First-principles data

With r2SCAN+D3(BJ), we obtain for AgCN in R3m (+0.5% biaxial strain in the (11-20) plane) (remark: doubtful: it relaxed to a cell whose proportions differ from the given one's by over 8%) a cell volume per atom of 16.9 Å^3/atom.
Calculations on orthorhombic HgMgSe2 in Pmmn with vdW-DF2 yield a cell volume per atom of 30.7 Å^3/atom.
With BEEF-vdW, we obtain for monoclinic MnIr2 in C2/m (remark: not the ground state; doubtful) a cell volume per atom of 13.4 Å^3/atom.
With HSE06+D3(BJ), we obtain for C4H20B4I2N2O6 in P-1 (at 3 GPa) a cell volume per atom of 8.8 Å^3/atom.
With HSE06, we obtain for Nb5WCo4 in P4/mmm (-0.75% uniaxial strain along [001]) a cell volume per atom of 14.4 Å^3/atom.
With HSE06, we obtain for chalcopyrite ZnSiAs2 a cell volume per atom of 21.6 Å^3/atom.
With MS1, we obtain for cubic RbMnCl3 in Pm-3m a cell volume per atom of 26.2 Å^3/atom.
With MS2, we obtain for D03 Fe3Ge (+1.5% [111] uniaxial strain) a cell volume per atom of 11.6 Å^3/atom. Experiment gives unstrained Fe3Ge (P63/mmc) a volume of 12.21 Å³/atom (diffraction).